Calculated properties

In the lab, Mg3As2 (cubic, Ia-3) shows a band gap of 2.6 eV. DD-r2SCANH with spin-orbit coupling predicts that Mg3As2 (magnesium arsenide) (Fdd2) has a calculated band gap E_g of 1.9 eV.

r²SCAN predicts that Al3CuNiGe (R3m) has a formation energy of -0.3 eV per atom.

r²SCAN gives Al4Ga2Pt3 (P-3m1) a magnetization M of 0.0 μ_B/atom.

r²SCAN gives BaZnF4 (barium zinc fluoride) (P21/c) a rigidity modulus of 23 GPa and an elastic modulus (E) of 61 GPa.

r2SCAN+rVV10 predicts that the (111) Cs2OTe2 surface (Cc) (remark: perhaps lowered by a distortion) has a surface energy per unit area of 0.2 J/m².

As measured, Al2O3 (corundum, R-3c) has a highest zone-centre phonon of 751 cm⁻¹ (ceramic, Raman backscattering). r²SCAN gives Al2O3 (aluminum oxide) (C2/m) (remark: without LO-TO splitting) a maximum zone-center phonon frequency (no LO-TO splitting) of 951 cm^-1.

r²SCAN predicts that Ge2TeI2 (R-3m) has a volumetric mass density of 5.27 g/cm^3, an energy above the convex hull of competing phases of 43 meV/atom and a crystal binding energy relative to isolated atoms of 2.68 eV per atom.

GW (G0W0@r2SCAN) predicts that MoS2 (molybdenum disulphide) (P63/mmc) (start: r²SCAN) has a calculated band gap E_g of 1.2 eV.

r2SCAN+DMFT at 600 K with J = 0.9 eV, paramagnetic, with an assumed rate for phonons predicts that VO (vanadium monoxide) (R-3) (j: 0.9, double counting: following, bands: r2scan, kelvin: 600) has a paramagnetic-state electrical resistivity at 600 K from dynamical mean-field theory of 735 μΩ cm and a paramagnetic DMFT Seebeck coefficient at 600 K of 37 μV K⁻¹.

r²SCAN gives the (201) Ti2LaBaO5N surface (Pmc21) a surface energy per unit area of 1.1 J/m².

PBEsol gives ScTiN2 (I41/amd) a formation energy of -2.0 eV per atom.

r²SCAN predicts that V3N2 (R-3c) has an incompressibility of 300 GPa.